r2SCAN meta-GGA gives the (11-20) surface of GaAlSb2 (R3m) (13.2 Å film) (remark: doubtful: it includes the strain energy of another functional's geometry) a specific surface energy of 0.61 J/m2.
rSCAN predicts that rock-salt AgCl(0 0 1) surface (10.9 Å slab) has a conduction band minimum below the vacuum level of 4.09 eV. In experiments on AgCl (Fm-3m), the electron affinity is 3 eV.
HSE06@PBE gives Mo2SSe3 (Cm) a theoretical electronic band gap of 1.16 eV.
GGA-PBE predicts that SrTe2 (Pa-3) has a theoretical lowest direct bandgap of 1.713 eV.
MS2 gives the (101) surface of In (I4/mmm) (12.9 Å film) an E_vac − E_F of 3.84 eV. When In (I4/mmm) is measured, the work function is 4.12 eV.
r²SCAN+rVV10 gives B31 NiSi(1 1 0) surface (7.0 Å slab) a specific surface energy of 2.36 J/m2.
HSE06 hybrid DFT gives CaMg2Bi2 (P-3m1) a theoretical largest energy gap near the Fermi level of 1.105 eV and a theoretical electronic gap between occupied and empty levels of 1.105 eV.
r2SCAN meta-GGA predicts that Cl_{S} in KS2Y (R-3m) (on 1 of 26 sublattice sites) has a cell parameter a of 4.038 angstrom, a c-axis lattice parameter of 21.94 angstrom, an average distance from the impurity site to the 3 nearest atoms of 2.935 angstrom and a relative change in mean atomic volume of -0.259 %.
GGA-PBEsol gives O_{N} (site 4 of 4) in α-N4Si3 (on 1 of 16 sublattice sites) (remark: doubtful) a net spin magnetization integrated over the cell of 0.249 μ_B and a highest spin moment of any atom of 0.009 μ_B.
rigid-ion Morse (force field) predicts that Ti2GeO6 (C222) has a Θ_D (elastic) of 338.6 K.
GGA-PBE gives GaInMgO4(11-20) surface (R3m) (8.5 Å slab) a mean nearest-neighbour (NN) spacing of 1.976 angstrom, a film thickness measured between the outermost atomic centers of 6.968 angstrom and a minimum distance between any two atoms of 1.870 angstrom.
GGA-PBE predicts that the (001) surface of MoPt (Pmma) (14.7 Å film) has a density of electronic states g(E) within roughly 0.2 eV on either side of the Fermi level of 0.837 states/eV per atom.